First-principles data

In4GeO4 [Cmc2_1] / SevenNet-l3i5 (machine-learned potential) / V/N: 23 Å³/atom
BaIn2O4 [P2_1/m], +0.8% biaxial strain in the (100) plane / SevenNet-0 (machine-learned potential) / V/N: 17 Å³/atom; vs experimental value: unstrained BaIn2O4 (P21/c): volume 14.68 Å³/atom (diffraction)
KNa2Bi [Pmmn] / r²SCAN / V/N: 35 Å³/atom
parkerite-type Pd3Bi2Se2 / r²SCAN / V/N: 22 Å³/atom
CuAlBr4 [I-4] / HSE06 / V/N: 32 Å³/atom; vs experimental value: CuAlBr4 (P-42c): volume 29.04 Å³/atom (293 K, diffraction)
MgHg3S4 [C2/m] / PBEsol / V/N: 21 Å³/atom
Sc3CoAg2 [Cmmm], +1.2% biaxial strain in the (001) plane / r2SCAN+rVV10 / V/N: 18 Å³/atom
HfCu2 [I4/mmm] / PET-OMAD-S (machine-learned potential) / V/N: 15 Å³/atom
C4H7N3Te2 [P2_1/c] / HSE06+D3 (remark: doubtful: the cells may differ in a second way, such as a distortion that only some of them made, so their differences needn't come from the stated change) / V/N: 14 Å³/atom
CaAgCl4 [I4/mcm] / PBEsol / V/N: 24 Å³/atom
2H-BaNiO3, +2% biaxial strain in the (11-20) plane / r²SCAN / V/N: 14 Å³/atom; vs experimental value: unstrained BaNiO3 (P63/mmc): volume 13.20 Å³/atom (diffraction)
Cr8Ru [I4/mmm], +3% biaxial strain in the (001) plane / MACE-MPA-0 (machine-learned potential) / V/N: 13 Å³/atom
ZrSeTe [C2/m], +1.6% uniaxial strain along [010] / rev-vdW-DF2 / V/N: 28 Å³/atom
Mn2RuAuSb2 [P-4m2] / r²SCAN / V/N: 20 Å³/atom
Pd5Ag2Te [I4mm], -2.4% uniaxial strain along [001] / SevenNet-0 (machine-learned potential) / V/N: 17 Å³/atom
CaBi2HfO6 [R3], at 8 GPa / HSE06 / V/N: 14 Å³/atom